Simulation summary

Q: What does r2SCAN give for rhombohedral AlInO3 [R3c, no. 161]?
A: The volume per atom is 10.2 A^3/atom.

Q: What does PBEsol give for tetragonal NbAgRb2O4 [I-42m, no. 121]?
A: The ρ is 4.525 g/cm^3, the ⟨dNN⟩ is 2.126 angstrom, the a-axis lattice constant is 5.122 angstrom, the unit-cell edge length c is 12.19 angstrom and the ⟨d⟩ from the Ag site to its 4 NNs is 2.370 angstrom.

Task: estimate the mBJ result for monoclinic Pb5Zn3S8 [Pm, no. 6].
Answer: calculated band gap 1.84 eV

Q: What does SevenNet-l3i5 (machine-learned potential) give for CoNi4 [R-3m] (+1.2% uniaxial strain along [0001])?
A: The volume per atom is 10.8 A^3/atom.

Q: What does r2SCAN give for orthorhombic AlIn4P4Sb [Imm2, no. 44] ((001) plane strained biaxially by -3%)?
A: The volume per atom is 25.5 A^3/atom.

Task: estimate the PBEsol+DMFT result for monoclinic WFeS2Se2 [C2/m, no. 12].
Answer: largest long-lived d-shell local moment in the paramagnetic state 1.737 Bohr magnetons, max. d-shell μ_inst 2.291 Bohr magnetons and effective mass enhancement 2.919

Task: estimate the PBEsol result for tetragonal Cd2Zn4Mn [I4/mmm, no. 139] (remark: not the ground state).
Answer: bulk modulus B0 101 GPa

Task: estimate the HISS result for cubic AlTaK2O6 [Fm-3m, no. 225] (uniaxial strain ε = -1.5% along [001]).
Answer: volume per atom 11.6 A^3/atom

Q: What does r2SCAN give for Li2MgCdBi2 [P-4m2]?
A: The bulk modulus B0 is 36 GPa.

Q: What does r2SCAN give for orthorhombic Al4IrNiLu2 [Amm2, no. 38]?
A: The calculated band gap is 0.00 eV.

Q: What does LDA give for monoclinic dibismuth tritelluride [C2/m, no. 12] (at p = 1 GPa)?
A: The N(E) within ~0.2 eV of EF is 0.081 states/eV per atom.

Q: What does SevenNet-0 (machine-learned potential) give for rhombohedral AgRhF6 [R-3, no. 148] (remark: doubtful: it relaxed to a cell whose proportions differ from the given one's by over 8%)?
A: The minimum optical phonon frequency ω_min at the Γ point (imaginary modes negative) is 74.97 1/cm.

Task: estimate the PBEsol result for Cu3PSe4 [I-42m] (remark: without LO-TO splitting).
Answer: highest Γ-point phonon frequency 349 1/cm

Q: What does optB86b-vdW give for C4H5BrClN3 [P-1] (remark: doubtful: it includes the strain energy of another functional's geometry)?
A: The E_f is -0.20 eV/atom.

Q: What does HSEsol give for hexagonal InZnCe [P63/mmc, no. 194] (biaxially strained by +2.25% in the (11-20) plane, cell otherwise fixed) (remark: doubtful: the cells may be in different spin or electronic states, so their differences needn't come from the stated change)?
A: The magnetization M is 0.49 μ_B/atom.

Q: What does MACE-MPA-0 (machine-learned potential) give for rhombohedral ZnPbIn2Cl6 [R-3, no. 148]?
A: The bulk modulus B0 is 24 GPa.

Q: What does PBEsol give for tetragonal Bi3Pb7O2 [I4/mmm, no. 139]?
A: The elastic modulus C11 is 89.89 GPa, the elastic modulus C12 is 30.96 GPa, the elastic modulus C13 is 34.31 GPa, the elastic modulus C33 is 95.36 GPa and the elastic modulus C44 is -4.12 GPa.

Q: What does PET-OMAD-S (machine-learned potential) give for Cs2NaZnF6 [Fm-3m] (+0.5% biaxial strain in the (111) plane)?
A: The volume per atom is 16.3 A^3/atom.

Task: estimate the vdW-DF-cx result for hexagonal NiRh2Mo3 [P-6m2, no. 187].
Answer: N(E) within ~0.2 eV of EF 0.979 states/eV per atom

Task: estimate the r2SCAN+rVV10 result for triclinic MnC18N5H16O4 [P-1, no. 2].
Answer: maximum atom-resolved spin moment 3.345 Bohr magnetons

Q: What does r2SCAN+D3(BJ) give for trigonal TiZr2Se3Te3 [P3m1, no. 156] (at p = 3 GPa)?
A: The volume per atom is 24.9 A^3/atom.

Q: What does LDA give for monoclinic BiZnAg [C2/m, no. 12] ((010) plane strained biaxially by +1.2%)?
A: The N(E) within ~0.2 eV of EF is 0.265 states/eV per atom.

Q: What does r2SCAN give for orthorhombic NbIr2VO8 [Cmm2, no. 35]?
A: The volume per atom is 10.8 A^3/atom.

Task: estimate the HISS result for Cr3Si-type triniobium aluminide (at p = 3 GPa).
Answer: calculated band gap 0.00 eV
When Nb3Al (Pm-3n) at ambient pressure is measured, the band gap is 0 eV (a metal, no gap).

Task: estimate the HSE06+D3 result for triclinic C9H11ClN2O [P-1, no. 2] (remark: doubtful).
Answer: harmonic mean of the directional hole effective masses 1.872 m_e

Task: estimate the MN15-L result for hexagonal AlZnNb4C2 [P-6m2, no. 187].
Answer: calculated band gap 0.00 eV

Q: What does BEEF-vdW give for Co3Ni2Cu [P4mm]?
A: The calculated band gap is 0.00 eV.

Q: What does HSE06 give for orthorhombic TaLaN2O [Fmmm, no. 69] (C2/m starting geometry)?
A: The E_f is -2.09 eV/atom.

Task: estimate the PBEsol result for rhombohedral FeCr3Mo2 [R-3m, no. 166] (same cell size and shape as Nb2Cr3Fe).
Answer: N(E) within ~0.2 eV of EF 1.516 states/eV per atom, spin polarisation in the vicinity of the Fermi level -6.66 % and maximum atom-resolved spin moment 0.957 Bohr magnetons

Q: What does evGW0@r2SCAN give for monoclinic GaMgF5 [C2/c, no. 15] ((100) plane strained biaxially by -3.6%)?
A: The calculated minimum vertical band gap is 10.89 eV.

Q: What does HSE06 give for monoclinic SnAu2Ba2 [C2/c, no. 15]?
A: The N(E) within ~0.2 eV of EF is 0.185 states/eV per atom.

Q: What does r2SCAN+rVV10 give for tetragonal strontium titanium oxide [I4/mcm, no. 140] (biaxially strained by +1.5% in the (110) plane, cell otherwise fixed)?
A: The calculated minimum vertical band gap is 2.173 eV.
In experiments on unstrained SrTiO3 (perovskite, I4/mcm), the band gap is 3.26 eV (single crystal, 3 K, optical absorption).